* tetragonal strontium titanium oxide [No. 140]: r2SCAN calculated electronic band gap 2.35 eV [experiment: band gap 3.2 eV (single crystal, 4.2 K, spectroscopic ellipsometry)]
* Cd2SiO4 [Imma]: SevenNet-0 (machine-learned potential) V/N 12.4 Å^3/atom
* GeBiSbTe4 [No. 160], nanosheet, 2 layers: rev-vdW-DF2 average distance from each atom to its closest neighbor 3.024 Å, thickness excluding van der Waals radii 24.75 Å, average layer spacing d_avg 13.79 Å
* Au2Hg6S3O [No. 25]: PBE+D3(BJ) N(E) within ~0.4 eV of E_F 0.369 states/eV per atom
* TiNbCo4 [F-43m], neutral Nb vacancy, 24-atom cell: PBEsol N(E) within ~0.4 eV of E_F 1.434 states/eV per atom, M_tot per cell 0.007 Bohr magnetons, maximum atom-resolved spin moment 0.001 Bohr magnetons
* HfSSe [R3m], sheet, 4 layers: PBE0@PBE (remark: doubtful) electron affinity χ 5.56 eV
* ZrVNi4 [No. 12]: PET-OMat-S (machine-learned potential) lowest q = 0 optical phonon frequency ν_opt (minus sign if imaginary) 125.1 1/cm
* Sn2Ge7Si7 [C2], neutral Sn-on-Si antisite (next to 1 Ge and 3 Si), 32-atom cell: PBEsol mean radial shift ⟨Δr⟩ of the defect's first neighbours (negative if inward) 0.170 Å, maximum atomic displacement in the host lattice 0.189 Å
* AgCuSn [No. 139], (001) slab, 6.4 Å film: LDA (remark: doubtful: it includes the strain energy of another functional's geometry) surface energy 0.61 J m-2
* lutetium monosulfide, film, in (001) orientation,, about 11 Å thick, with Y for the outermost Lu: PBE N(E) within ~0.2 eV of E_F 0.467 states/eV per atom
* wurtzite zinc telluride [No. 186]: PBEsol lattice constant a 4.280 Å, unit cell dimension c 7.046 Å [experiment: a = 4.31, c = 7.09 Å (hexagonal high-temperature form, high-temperature form, above 430 C)]
* CsRbSnBr2I4 [No. 8]: r2SCAN calculated electronic band gap 0.95 eV
* ordered Si0.5Ge1.5N2O [No. 1]: PBE Hill-averaged shear modulus G_H 66.88 GPa, modulus of elasticity (Hill average) 161.1 GPa, highest zone-center phonon frequency of the computed cell 952.5 1/cm, alloy formation enthalpy from the Cmc21 parent compounds Si2N2O and Ge2N2O 2.455 meV atom⁻¹, Hill-averaged Poisson ratio 0.205, polycrystalline P-wave velocity 6.672 km/s
* NiSi2 [Fm-3m], neutral Si vacancy, 24-atom cell: PBE N(E) within ~0.4 eV of E_F 0.297 states/eV per atom
* TaNbMoCo9 [No. 160]: PBE (remark: doubtful: it includes the strain energy of another functional's geometry) alloy formation enthalpy from the R3m parent compounds Ta2MoCo9 and Nb2MoCo9 0.179 meV atom⁻¹
* HfSnC2 [No. 8]: PET-MAD-S 1.6 (machine-learned potential) Hill-averaged shear modulus G_H 56.69 GPa, modulus of elasticity (Hill average) 150.7 GPa, highest zone-center phonon frequency of the computed cell 664.9 1/cm, Hill-averaged Poisson ratio 0.329, polycrystalline P-wave velocity 5.150 km/s, aggregate shear-wave velocity V_S 2.599 km/s
* K2MgCl4 [No. 139], (100) slab, 7.4 Å film: HSE06@PBE calculated electronic band gap 5.54 eV
* Rh3Si2 [No. 164], under -1% of biaxial strain in the (0001) plane: PBEsol N(E) within ~0.4 eV of E_F 0.230 states/eV per atom
* Pb2SSe [Pmn21]: MACE-MPA-0 (machine-learned potential) bulk elastic modulus 39 GPa
* InGaZnO4 [R3m]: HSE06@PBE calculated maximum bandgap in the neighbourhood of the Fermi energy 3.069 eV, calculated energy gap between occupied and unoccupied states 3.069 eV [experiment: InGaZnO4 (phase not stated): band gap 3.4 eV]
* CaPdF6 [No. 148], lanthanum-for-calcium substitution (LaCa), 1 in 4: PBEsol M_tot per cell 0.999 Bohr magnetons, maximum atom-resolved spin moment 0.205 Bohr magnetons
* HfGe2SiO8 [No. 3], neutral germanium monovacancy (VGe) (site 1 of 2), 24-atom cell: HSE03 calculated maximum bandgap in the neighbourhood of the Fermi energy 3.177 eV, calculated energy gap between occupied and unoccupied states 0.576 eV, M_tot per cell 4 Bohr magnetons, maximum atom-resolved spin moment 0.687 Bohr magnetons
* gold monoiodide [No. 138], nanosheet, 1 layer: HSEsol calculated electronic band gap 2.61 eV
* SnBi2Sb2Te7 [No. 164], neutral antisite tin on the bismuth sublattice (SnBi), 36-atom cell: PBE+D3(BJ) mean radial shift ⟨Δr⟩ of the defect's first neighbours (negative if inward) -0.018 Å, maximum atomic displacement in the host lattice 0.053 Å
* In2GaAl3P5N [No. 157]: SevenNet-0 (machine-learned potential) formation energy -0.41 eV/atom
* ordered AgAl0.5Ga0.5AsI [No. 5], (100) slab, 12.3 Å film: r2SCAN calculated electronic band gap 1.18 eV
* Zr3Ti4N7 [No. 12], neutral nitrogen monovacancy (VN) (site 4 of 4), 42-atom cell: r2SCAN N(E) within ~0.4 eV of E_F 0.411 states/eV per atom
* Ruddlesden–Popper KLaTiO4, (100) slab, 9.5 Å film: r2SCAN average distance from each atom to its closest neighbor 2.105 Å, film thickness measured between the outermost atomic centers 8.007 Å, closest atom–atom distance 1.710 Å
* CoNiGeSi [No. 26], (010) slab, 5.8 Å film: revPBE N(E) within ~0.2 eV of E_F 0.487 states/eV per atom
* PtAgCu3 [No. 160], (11-20) slab, 8.2 Å film: AM05 (remark: doubtful: it includes the strain energy of another functional's geometry) surface energy 1.91 J m-2
* AlBN2 [No. 26], (010) slab, 5.0 Å film: PBE electron affinity χ 3.22 eV
* ordered Ge0.25Si0.75 [No. 164]: r2SCAN lattice constant a 3.868 Å, unit cell dimension c 12.77 Å